hexagonal Pd2BiTe (P-6m2), uniaxially strained by -2.4% along [1-100] by PBEsol -> cell volume per atom 21.5 Å³/atom
LiTiPb2O6 (R3), -1.5% uniaxial strain along [1-100] by r²SCAN -> cell volume per atom 12.6 Å³/atom
Au9Zn2 (C2/m) by PBEsol -> cell volume per atom 16.5 Å³/atom
hexagonal Y2HfCu6 (P6/mmm) by PET-OMat-S (machine-learned potential) -> cell volume per atom 17.1 Å³/atom
monoclinic Pd4In3Sn3 (Pm) by r²SCAN -> cell volume per atom 20.5 Å³/atom
tetragonal Nb4Cr (I4/m) by PET-OMat-S (machine-learned potential) -> cell volume per atom 17.0 Å³/atom
C14H26NiO6 (P-1) by r²SCAN+rVV10 -> cell volume per atom 8.1 Å³/atom [experiment: volume = 8.66 Å³/atom (293 K, diffraction)]
Ge3Bi2Te6 (R3m), at 0.5 GPa by rev-vdW-DF2 -> cell volume per atom 30.2 Å³/atom [experiment: Ge3Bi2Te6 (R3m) at ambient pressure: volume = 28.37 Å³/atom (diffraction)]
orthorhombic Ba2IrPtIn4 (Amm2) by r²SCAN -> cell volume per atom 26.7 Å³/atom
TaW3Se7Te (P3m1) by rVV10 -> cell volume per atom 22.3 Å³/atom
monoclinic HfZr3S3Se5 (Cm), under 8 GPa by rev-vdW-DF2 -> cell volume per atom 20.8 Å³/atom
Ti4CdSiC2 (P-6m2) by MS1 -> cell volume per atom 13.9 Å³/atom